With revTPSS, we obtain for ureyite (NaCrSi2O6) an isotropic shear modulus of 72.6 GPa, an isotropic Young's modulus of 181 GPa, an isotropic Poisson's ratio of 0.248, an elastic constant C11 of 213 GPa, an elastic constant C12 of 87.5 GPa and an elastic constant C13 of 55.8 GPa.
In experiments on TbVO4 (I41/amd), the C11 is 240 GPa and the C12 is 55 GPa. With LAK, we obtain for TbVO4 in I41/amd an isotropic shear modulus of 52.7 GPa, an isotropic Young's modulus of 141 GPa, an isotropic Poisson's ratio of 0.335, an elastic constant C11 of 252 GPa, an elastic constant C12 of 54.0 GPa and an elastic constant C13 of 92.1 GPa.
Experiment gives KZnF3 (Pm-3m) a shear modulus of 39.2 GPa (Voigt average of measured elastic constants), a Poisson's ratio of 0.289 (cubic perovskite, 295 K, Hill average of measured single-crystal elastic constants, ultrasonic pulse), a C11 of 134.5 GPa and a C12 of 52.7 GPa. With rev-vdW-DF2, we obtain for cubic KZnF3 an isotropic shear modulus of 36.4 GPa, an isotropic Young's modulus of 94.3 GPa, an isotropic Poisson's ratio of 0.296, an elastic constant C11 of 131 GPa, an elastic constant C12 of 49.6 GPa and an elastic constant C13 of 49.6 GPa.
With rev-vdW-DF2, we obtain for chalcopyrite ZnGeAs2 an isotropic shear modulus of 37.7 GPa, an isotropic Young's modulus of 93.8 GPa, an isotropic Poisson's ratio of 0.246, an elastic constant C11 of 95.7 GPa, an elastic constant C12 of 44.2 GPa and an elastic constant C13 of 44.9 GPa.
With r2SCAN0, we obtain for rhombohedral Na3Li(SO4)2·6H2O in #161 an isotropic shear modulus of 16.6 GPa, an isotropic Young's modulus of 42.9 GPa, an isotropic Poisson's ratio of 0.293, an elastic constant C11 of 59.0 GPa, an elastic constant C12 of 24.0 GPa and an elastic constant C13 of 21.3 GPa.
As measured, LaAg (Pm-3m) has a C11 of 60.3 GPa (270 K, elastic constant measurement) and a C12 of 43.2 GPa (270 K, elastic constant measurement). With BEEF-vdW, we obtain for CsCl-type LaAg an isotropic shear modulus of 14.3 GPa, an isotropic Young's modulus of 39.1 GPa, an isotropic Poisson's ratio of 0.364, an elastic constant C11 of 57.8 GPa, an elastic constant C12 of 43.0 GPa and an elastic constant C13 of 43.0 GPa.
Experimentally, HgIn2Te4 (I-42m) has a C11 of 43.1 GPa (defect stannite, single crystal, 77 K, ultrasonic), a C12 of 25.4 GPa (defect stannite, single crystal, 77 K or room temperature, ultrasonic pulse superposition) and a C13 of 21.8 GPa (defect stannite, single crystal, 77 K, ultrasonic). Calculations on defect stannite HgIn2Te4 with BLYP yield an isotropic shear modulus of 10.4 GPa, an isotropic Young's modulus of 26.0 GPa, an isotropic Poisson's ratio of 0.247, an elastic constant C11 of 27.3 GPa, an elastic constant C12 of 15.7 GPa and an elastic constant C13 of 11.1 GPa.
As measured, AgCl (Fm-3m) has a shear modulus of 8.1 GPa (rocksalt), a Young's modulus of 20 GPa, a Poisson's ratio of 0.414 (isotropic average of measured elastic constants), a C11 of 58.6 GPa (295 K) and a C12 of 36.2 GPa (single crystal, 293 K, ultrasonic). Calculations on rock-salt AgCl in Fm-3m with rVV10 yield an isotropic shear modulus of 8.58 GPa, an isotropic Young's modulus of 24.4 GPa, an isotropic Poisson's ratio of 0.420, an elastic constant C11 of 72.4 GPa, an elastic constant C12 of 40.2 GPa and an elastic constant C13 of 40.2 GPa.